{"compound": "Hf3TiO8", "space_group": "Pmm2", "method": "GW (G0W0 from PBE)", "theoretical smallest direct gap [eV]": 4.674}
{"compound": "InCuAgCo3", "space_group": "No. 156", "method": "PBEsol", "density [g/cm^3]": 9.805, "mean nearest-neighbour (NN) spacing [Å]": 2.517, "unit-cell parameter a [Å]": 4.183, "cell length c [Å]": 5.175, "average distance from the Co site to its first coordination shell [Å]": 2.696}
{"compound": "ordered Mg0.2Cd0.2Zn0.6Se", "space_group": "No. 160", "method": "PBEsol", "volume [Å3/atom]": 24.3}
{"compound": "Al4N3P", "space_group": "P3m1", "method": "LDA", "remark": "doubtful", "density of states N(E) averaged over approximately EF ± 0.4 eV [states/eV per atom]": 0.348}
{"compound": "ZrNbN2", "space_group": "P3m1", "system": "+4.5% shear strain between [11-20] and [1-100]", "method": "PBE", "mean nearest-neighbour (NN) spacing [Å]": 2.213, "shortest Nb nearest-neighbour distance [Å]": 2.185, "largest Nb–ligand distance in the first coordination shell [Å]": 2.271}
{"compound": "rock-salt AlSb", "space_group": "Fm-3m", "method": "r²SCAN", "volume [Å3/atom]": 23.5, "measured": "AlSb (F-43m): volume 28.86 Å³/atom (diffraction)"}
{"compound": "ordered Hg0.8Zn0.2Te", "space_group": "No. 119", "system": "(110) in-plane biaxial strain of +2.25%", "method": "LDA", "volume [Å3/atom]": 32.7}
{"compound": "PbMg3S4", "space_group": "R3m", "method": "PBE", "density [g/cm^3]": 3.288, "mean nearest-neighbour (NN) spacing [Å]": 2.514, "unit-cell parameter a [Å]": 4.087, "cell length c [Å]": 42.76, "average distance from the Mg site to its 4 nearest neighbors [Å]": 2.480}
{"compound": "ordered W0.75Mo0.25O3", "space_group": "No. 123", "system": "shear strain of +1.12% between the [100] and [001] directions", "method": "PET-MAD-S 1.6 (machine-learned potential)", "E(ε) − E(0) [meV/atom]": 0.340, "τ_shear [GPa]": 0.706}
{"compound": "AlGaYN3", "space_group": "No. 12", "method": "PET-OMAD-S (machine-learned potential)", "E_form [eV/atom]": -1.00}
{"compound": "Zr4Se7S", "system": "sheet", "method": "PBE", "remark": "doubtful: it includes the strain energy of another functional's geometry", "E_form [eV/atom]": -1.27}
{"compound": "GaScO3", "space_group": "No. 155", "method": "PBEsol", "E_form [eV/atom]": -2.74}
{"compound": "BN", "space_group": "No. 187", "system": "under uniaxial strain of -0.5% in the [11-20] direction", "method": "LDA", "remark": "without LO-TO splitting", "highest-frequency Γ mode without LO–TO splitting [cm-1]": 1436, "measured": "unstrained BN (hexagonal, AA' stacking, P63/mmc): highest zone-centre phonon 1366 cm⁻¹ (Raman spectroscopy)"}
{"compound": "ordered AlAs0.5Sb0.5", "space_group": "No. 115", "method": "LDA", "harmonic mean of the directional hole effective masses [m₀]": 0.177, "Hill-averaged shear modulus GH [GPa]": 36.78, "E_VRH [GPa]": 92.61, "stiffness matrix element C11 [GPa]": 120.3, "stiffness matrix element C12 [GPa]": 25.20}
{"compound": "CuMgPI", "space_group": "No. 123", "method": "PET-OMat-S (machine-learned potential)", "remark": "without LO-TO splitting", "highest-frequency Γ mode without LO–TO splitting [cm-1]": 275}
{"compound": "rock salt LiCl", "space_group": "No. 225", "system": "under uniaxial strain of -1.6% in the [001] direction", "method": "rSCAN", "theoretical smallest direct gap [eV]": 7.350, "measured": "unstrained LiCl (rock salt, Fm-3m): band gap 9.4 eV (mostly low-temperature values)"}